{"formula": "Zn₂AuRu", "sg": "P4/mmm, #123", "xc": "HSE06", "density of states within about 0.4 eV of the Fermi level [states/eV per atom]": 0.275}
{"formula": "VBa₂N₃", "sg": "Cmce, #64", "xc": "r2SCAN", "lattice constant a [Å]": 5.886, "lattice constant b [Å]": 11.58, "lattice constant c [Å]": 12.99, "experimental value": "a = 5.861, b = 11.463, c = 12.912 Å (powder X-ray diffraction, on the paper's own axes)"}